Simulation summary

Calculations on Ta₃Ti₃CN₂ (No. 156) with DFT (PBEsol) yield a lowest optical phonon at the zone centre (negative if imaginary) of 38.59 cm⁻¹, a resistivity from phonons at 300 K (in the basal plane) of 81.56 μΩ cm, a resistivity from phonons at 300 K (along c) of 98.34 μΩ cm, an electron-phonon coupling constant λ of 0.794 and an electrons' mean free path at 300 K of 3.050 nm. Calculations on Ta₃W (No. 71) with r²SCAN+D3(BJ)-ATM yield a volume of 17.3 Å³/atom. With HSE06 hybrid DFT, we obtain for Al₅PAsSb₃ (No. 44) (under an applied pressure of 2 GPa) a calculated smallest direct gap of 1.525 eV. Calculations on WSe3 (Pbcm) with r2SCAN meta-GGA yield a calculated band gap of 0.00 eV. Calculations on PtAg₂Cu (No. 65) with PET-OMat-S (machine-learned potential) (remark: without LO-TO splitting) yield a highest zone-center phonon of 212 cm-1. Calculations on BaNiAs2 (Cmcm) with SevenNet-l3i5 (machine-learned potential) yield a lowest optical phonon at the zone centre (negative if imaginary) of 43.50 cm⁻¹. Calculations on Ti₃Al (No. 139) with HSE06 hybrid DFT yield a volume of 16.6 Å³/atom. When Ti3Al (P63/mmc) is measured, the volume is 16.72 Å³/atom (300 K, diffraction). With HSE06 hybrid DFT, we obtain for SrCO3 (R3m) a calculated smallest direct gap of 6.473 eV. With WC, we obtain for Li₃As (No. 225) a calculated band gap of 1.18 eV. Calculations on Y₃ScO₆ (No. 148) (-2% [112̄0] uniaxial strain) with MACE-MPA-0 (machine-learned potential) yield a volume of 14.4 Å³/atom. Calculations on MgCd3STe3 (R3m) with DFT (PBEsol) yield a hole mass (harmonic mean over directions) of 0.190 m_e, a shear modulus (Hill average) of 13.60 GPa, a Young's modulus (Hill average) of 36.89 GPa, an elastic constant C11 of 64.74 GPa and an elastic constant C12 of 32.69 GPa. Calculations on Cu₃Au₂Sn (No. 12) (-1% (010) biaxial strain) with r2SCAN meta-GGA yield a calculated band gap of 0.00 eV.